Simulation summary

PtPdNb (I4mm, #107) | r2SCAN meta-GGA | volume 16.1 Å³ per atom
TiSe (P-6m2, #187) | GGA-PBEsol | volume 16.5 Å³ per atom [lab value: TiSe (P63/mmc): volume 17.06 Å³/atom (diffraction)]
W5Ti2 (R-3m, #166) | DFT-LDA | volume 15.2 Å³ per atom
Ge3Si (P-4m2, #115), uniaxial [001] strain of -1.5% | Tersoff (force field) | volume 21.8 Å³ per atom
HgAg2Cl3I (P1, #1) | r2SCAN meta-GGA | volume 31.0 Å³ per atom
CdCaNaP (F-43m, #216) | r2SCAN meta-GGA | volume 23.1 Å³ per atom
AuPdAgLa (Pmmm, #47) | PET-OMAD-S (machine-learned potential) (remark: doubtful: it relaxed to a cell whose proportions differ from the given one's by over 8%) | volume 20.6 Å³ per atom
TaAgAl (Imma) | r²SCAN+rVV10 | volume 16.1 Å³ per atom
PtZrO4 (I41md, #109) | SevenNet-l3i5+D3(BJ) (machine-learned potential) | volume 12.3 Å³ per atom
MgHg3SSe2Te (Cm), -2.4% biaxial strain in the (100) plane | HSE06 hybrid DFT | volume 28.4 Å³ per atom
Sr4GeTeI2 (P2/m, #10) | HSE06 hybrid DFT | volume 39.2 Å³ per atom
Hf3V3C5N (P4/mmm) | r²SCAN+D3(BJ) | volume 10.7 Å³ per atom
Ga2CdSe4 (P-42m, #111) | r2SCAN meta-GGA | volume 26.1 Å³ per atom [lab value: Ga2CdSe4 (I-4): volume 25.28 Å³/atom (diffraction)]
RhNa2 (Fm-3m, #225), at a pressure of 3 GPa | GGA-PBEsol | volume 22.0 Å³ per atom
WNbSi (Pmmn) | GGA-PBEsol | volume 15.5 Å³ per atom
PdV (Pmma, #51), uniaxial [100] strain of -0.75% | HSE12 | volume 13.7 Å³ per atom